According to r²SCAN+U, CoSr2TeO6 (R-3) (remark: without LO-TO splitting) has a top optical phonon of 731 cm-1. When CoSr2TeO6 (P21/c) is measured, the highest zone-centre phonon is 753 cm⁻¹ (powder, 295 K, unpolarised Raman scattering). According to hybrid DFT (HSE06), Ga5AgS8 (P-42m) (remark: without LO-TO splitting) has a top optical phonon of 397 cm-1. According to r²SCAN+rVV10, sulvanite Cu3NbTe4 (P-43m) (remark: without LO-TO splitting) has a top optical phonon of 264 cm-1. At the r²SCAN+rVV10 level, HgAg2GeTe3S (Cm) (remark: without LO-TO splitting) shows a top optical phonon of 360 cm-1. According to DFT (r2SCAN), alpha-SrSiO3 (remark: without LO-TO splitting) has a top optical phonon of 1148 cm-1. According to r²SCANh, Ta2Sr4O9 (P-3c1) (remark: without LO-TO splitting) has a top optical phonon of 770 cm-1. According to r²SCANh, SnTbO3Cl (C2/m) (remark: without LO-TO splitting) has a top optical phonon of 734 cm-1. According to PBEsol+U, Nb2TiO6 (P321) (remark: without LO-TO splitting) has a top optical phonon of 792 cm-1. According to hybrid DFT (HSE06), MoCaO4 (C2/m) (remark: without LO-TO splitting) has a top optical phonon of 998 cm-1. Experiment gives MoCaO4 (I41/a) a highest zone-centre phonon of 877 cm⁻¹ (Raman spectroscopy). At the DFT (r2SCAN) level, monoclinic TaLaO4 (remark: without LO-TO splitting) shows a top optical phonon of 866 cm-1. Experimentally, it has a highest zone-centre phonon of 832 cm⁻¹ (polycrystal, 97.5% dense, infrared reflectivity fit). According to r²SCANh, BaSr2O3 (P-3m1) (remark: without LO-TO splitting) has a top optical phonon of 439 cm-1. At the r²SCANh level, GaSiO3 (C2/c) (remark: without LO-TO splitting) shows a top optical phonon of 1133 cm-1. At the r²SCAN+rVV10 level, CdHg4As2I4 (P21) (remark: without LO-TO splitting) shows a top optical phonon of 262 cm-1. According to r²SCANh, CaLi2SiO4 (I-42m) (remark: without LO-TO splitting) has a top optical phonon of 901 cm-1. According to r²SCANh, CsKCl2O8 (R-3m) (remark: without LO-TO splitting) has a top optical phonon of 1170 cm-1. According to r²SCAN+U, NiBi2O6 (P312) (remark: without LO-TO splitting) has a top optical phonon of 591 cm-1. At the DFT (r2SCAN) level, V2BaO6 (C222) (remark: without LO-TO splitting) shows a top optical phonon of 1001 cm-1. According to r²SCAN+rVV10, Cu2SiTe3 (Cc) (remark: without LO-TO splitting) has a top optical phonon of 359 cm-1. According to r²SCANh, Ga2Mg2SrN4 (Cm) (remark: without LO-TO splitting) has a top optical phonon of 739 cm-1. According to PBE0, Sc4Ba3O9 (R-3m) (remark: without LO-TO splitting) has a top optical phonon of 736 cm-1. According to r²SCANh, chalcopyrite MgSiP2 (I-42d) (remark: without LO-TO splitting) has a top optical phonon of 489 cm-1. At the r²SCANh level, layered perovskite Nb2Sr2O7 (Cmc21) (remark: without LO-TO splitting) shows a top optical phonon of 877 cm-1. When it is measured, the highest zone-centre phonon is 864.9 cm⁻¹ (300 K, Raman scattering). At the r²SCANh level, LuLaO3 (Pnma) (remark: without LO-TO splitting) shows a top optical phonon of 640 cm-1. At the PBE0 level, Al2Ca3O6 (R3) (remark: without LO-TO splitting) shows a top optical phonon of 952 cm-1. At the r²SCANh level, InBr2 (Pnna) (remark: without LO-TO splitting) shows a top optical phonon of 240 cm-1. According to HSEsol, HgMg3Te4 (P-43m) (remark: without LO-TO splitting) has a top optical phonon of 271 cm-1. At the r²SCANh level, wallisite CuPbTlAs2S5 (remark: without LO-TO splitting) shows a top optical phonon of 385 cm-1. At the r²SCANh level, Al2GeS (I-42d) (remark: without LO-TO splitting) shows a top optical phonon of 405 cm-1. At the PBE0 level, SrDy2O4 (Pnma) (remark: without LO-TO splitting) shows a top optical phonon of 623 cm-1. At the r²SCANh level, Be3SrO4 (P-62c) (remark: without LO-TO splitting) shows a top optical phonon of 1014 cm-1. At the PBE0 level, DyNbO4 (I41/a) (remark: without LO-TO splitting) shows a top optical phonon of 824 cm-1. At the PBE0 level, Sn3TiCa4Si4O20 (P-1) (remark: without LO-TO splitting) shows a top optical phonon of 992 cm-1.